Simulation summary

| Compound | Symmetry | Case | measured | Method | Result |
|---|---|---|---|---|---|
| SrAg2O2 | I4_1/amd, No. 141 | (100) surface plane | - | r²SCAN | ionization potential 4.19 eV |
| Co3FeF12 | P-1, No. 2 | - | - | r²SCAN+U | energy of formation -2.24 eV per atom |
| Sc2Pd5Bi3 | P4/mmm | - | - | r²SCAN+rVV10 | net moment 0.00 μB per atom |
| SrGa2Se4 | I422, No. 97 | - | - | r²SCAN+rVV10 | volume 26.4 Å³ per atom |
| orthorhombic MgSiN2 | Pna21 | - | bulk modulus = 184 GPa (powder) | r²SCAN | bulk modulus 186 GPa |
| Mg2SiO4 | P4122 | - | Mg2SiO4 (Pnma): volume = 10.31 Å³/atom (77 K, diffraction) | r²SCAN | volume 9.6 Å³ per atom |
| HfNiAs2 | R-3m | - | - | r²SCAN+rVV10 | density 9.63 g/cm³; energy above competing phases 47 meV/atom; cohesive energy 5.15 eV/atom; states at Fermi level 0.38 per eV per atom |
| MgScSbO5 | Cmc2_1, No. 36 | - | - | PET-MAD, harmonic, on a structure that the potential relaxed and DFT didn't | lowest optical phonon at Γ (negative if imaginary) by a learned potential 97 cm⁻¹; highest phonon at Γ without the LO shift by a learned potential 800 cm⁻¹; lowest phonon among the waves that double the cell (negative if imaginary) by a learned potential 63 cm⁻¹; most imaginary phonon (negative, or 0 if there is none) by a learned potential 0 cm⁻¹; top of the phonon spectrum by a learned potential 827 cm⁻¹; mean phonon frequency by a learned potential 389 cm⁻¹ |
| MnWSiS6 | P2_1/m, No. 11 | - | - | r²SCAN+rVV10 | volume 19.7 Å³ per atom |
| Li2MgAs2 | C2/m, No. 12 | - | - | r²SCAN+rVV10 | volume 17.2 Å³ per atom |
| InSn2Sb | R3m, No. 160 | (10-11) surface plane | - | r²SCAN+rVV10 | surface energy 0.77 J/m² |
| Sc2GeSe5 | R-3m | - | - | r²SCAN+rVV10 | net moment 0.00 μB per atom |